crystal	space group	system	lab value	theory	remark	result
rhombohedral Cd₂Zn₅S₆Te	#160	neutral copper interstitial (Cuᵢ), 42-atom supercell, referenced to the pure elements	-	PBEsol	-	formation enthalpy 2.12 eV
orthorhombic Sc₃Mn₂PdGe₃	#38	-	-	r2SCAN	not the ground state; doubtful; without LO-TO splitting	maximum zone-center phonon frequency (no LO-TO splitting) 252 cm⁻¹
cubic NbMoCr₄	#216	-	-	PBEsol	-	cell volume per atom 13.1 Å³ per atom
cubic NaMoF₆	#225	(001) face, film thickness 4.2 Å	-	r2SCAN	-	maximum site-projected spin moment 0.849 μ_B
monoclinic InCu₇O₄	#12	nitrogen substitutional on oxygen (N_O) (3-fold site), N doping level: 12.5%	-	LDA+U	-	theoretical maximum bandgap in the neighbourhood of the Fermi energy 0.271 eV; theoretical E_gap (HOMO-LUMO) 0.000 eV
Y8Ge5Te	I-4	-	-	MS-PBEl	-	mean density of states in a window of roughly ±0.4 eV centred on EF 0.669 states/eV per atom
Pb4SnS5	I4/m	(100) surface, 18.6 Å film	bulk Pb0.8Sn0.2S (alloy, Pnma): band gap 1.22 eV (295 K, diffuse reflectance)	r²SCAN+rVV10	doubtful: the cells may differ in a second way, such as a distortion that only some of them made, so their differences needn't come from the stated change	theoretical Eg 1.04 eV
orthorhombic NbMoSi	#62	(001) face, film thickness 16.1 Å	-	r2SCAN	-	work function 4.48 eV